Formula	Symmetry	System	Method	Remark	Result	measured
Zr3NbN4	I4/mmm	-	MACE-MPA-0 (machine-learned potential)	-	volume per atom 11.9 Å3/atom	-
Mo2S7SeW2	-	free-standing 2D crystal, +0.5% equibiaxial in-plane strain	GFN1-xTB (tight binding)	-	computed bandgap energy 1.60 eV	-
O6Pb2SnTi	P4mm, No. 99	-	GGA-PBEsol	doubtful: it includes the strain energy of another functional's geometry	ΔHf -1.90 eV/atom	-
InN4Sc2Y	I4/mmm, No. 139	+6.75% [110]/[001] shear strain	AM05	-	strain energy 22.50 meV atom⁻¹; shearing stress (τ) 8.520 GPa	-
PdPt3Si4	Pm, No. 6	ε_biax = -2.4% in the (001) plane	GGA-PBE	-	DOS within ~0.2 eV of EF 0.258 states/eV per atom; strain energy 14.23 meV atom⁻¹; ⟨σ∥⟩ (tension positive) -6.359 GPa	-
BaAl2ZrO6	R32	-	GGA-PBEsol	-	reciprocal of the direction-averaged inverse hole effective mass 1.053 m_0	-
zinc-blende CdTe	F-43m	-0.8% uniaxial strain along [001]	Stillinger-Weber (force field)	without LO-TO splitting	top zone-centre optical mode 171 cm-1	unstrained CdTe (F-43m): highest zone-centre phonon = 141 cm⁻¹ (Raman scattering)
Ge2Si5	Imma, No. 74	-	PET-OMat-S (machine-learned potential)	-	ΔHf 0.01 eV/atom	-
low-temperature argyrodite Ag8Se6Sn	-	ε_biax = +1.5% in the (001) plane	PET-MAD-S 1.6 (machine-learned potential)	-	volume per atom 23.6 Å3/atom	unstrained Ag8Se6Sn (Pmn21): volume = 22.80 Å³/atom (diffraction)
CoPd	P4/mmm, No. 123	ε_biax = +2% in the (001) plane	MACE-MPA-0 (machine-learned potential)	-	strain energy 6.740 meV atom⁻¹; ⟨σ∥⟩ (tension positive) 3.884 GPa	-
LaO2SV	P4/mmm, No. 123	-	r²SCAN	doubtful: it includes the strain energy of another functional's geometry	ΔHf -2.49 eV/atom	-
Li2MgSb	P63/mmc, No. 194	-	GGA-PBEsol	without LO-TO splitting	top zone-centre optical mode 368 cm-1	-
La2MgO4	I4/mmm, No. 139	-	GGA-PBEsol	-	volume per atom 14.4 Å3/atom	-
Ru2S2SeSn	Pc, No. 7	+2% (010) biaxial strain, out-of-plane dimension fixed	GGA-PBE	-	average nearest-neighbor distance 2.401 angstrom; minimum first-shell distance around Ru 2.274 angstrom; longest Ru–neighbour distance in the first coordination sphere 2.834 angstrom	-
cubic Bi2O7Sn2	-	-	r²SCAN	-	computed bandgap energy 3.14 eV	Bi2O7Sn2 (phase not stated): optical gap = 2.75 eV (Tauc plot, hydrothermal powder, UV-vis diffuse reflectance)
WO3	P4/nmm	+2.25% uniaxial strain along [001]	GGA-PBEsol	-	σ_uniaxial (tensile > 0) 3.422 GPa	-
MoSe2Te2W	P-6m2, No. 187	-	rev-vdW-DF2	-	G_VRH 34.36 GPa; aggregate Young's modulus Y (VRH) 82.37 GPa; elastic stiffness c11 157.4 GPa; elastic stiffness c12 34.24 GPa; elastic stiffness c13 11.97 GPa	-
GaO4Ta	P3121, No. 152	-	DFT-LDA	-	ΔHf -2.59 eV/atom	-
Al2Ta	P6/mmm, No. 191	-	DFT-LDA	-	volume per atom 15.6 Å3/atom	-
ordered Zr0.5Ti0.5Si	Pmmm, No. 47	-	r²SCAN	-	DOS within ~0.2 eV of EF 0.458 states/eV per atom; average vF 4.953 10⁵ m/s	-
MnS3Sr	P63mc, No. 186	-	GGA-PBE	-	ΔHf -1.10 eV/atom	-
O3SnZr2	P-6m2, No. 187	fixed Zr2GeO3 cell	GGA-PBEsol	-	average nearest-neighbor distance 2.285 angstrom; Sn-site bond length averaged over the 14 nearest neighbours 3.000 angstrom	-
KLi2Mn6O12	P-3, No. 147	-	PBE+U	-	ΔHf -2.00 eV/atom	-
CGa3Ni9	P4/mmm, No. 123	-	PET-OMat-S (machine-learned potential)	-	elastic stiffness c44 83.50 GPa	-
ordered CdS0.5Se0.5	R3m, No. 160	ε_biax = +2% in the (0001) plane	HSE06@PBE	-	computed lowest direct bandgap 1.540 eV	-
CoNiSi4	C2/m	-1.6% biaxial strain in the (001) plane	GGA-PBEsol	-	volume per atom 12.4 Å3/atom	-
Hf2N4RuZr	Pmmm, No. 47	-	r²SCAN	-	volume per atom 11.3 Å3/atom	-
Ni2PbZn	Fm-3m, No. 225	-	PET-OMat-S (machine-learned potential)	-	compression modulus 111 GPa	-
Br6CsPb2Rb	P4/mmm, No. 123	-	GGA-PBEsol	-	reciprocal of the direction-averaged inverse hole effective mass 0.128 m_0	-
ordered W0.5Mo0.5O3	-	free-standing 2D crystal, +2.4% equibiaxial in-plane strain	HSE03	doubtful	E_vac − E_CBM 7.99 eV	-
ordered Sn0.2Si0.8C	R3m, No. 160	+1% (0001) biaxial strain, out-of-plane dimension fixed	GFN1-xTB (tight binding)	-	reciprocal of the direction-averaged inverse hole effective mass 1.180 m_0; strain energy 3.721 meV atom⁻¹; ⟨σ∥⟩ (tension positive) 4.983 GPa	-
NiO6Si2Sr	C2/c, No. 15	-	GGA-PBE	-	volume per atom 11.8 Å3/atom	-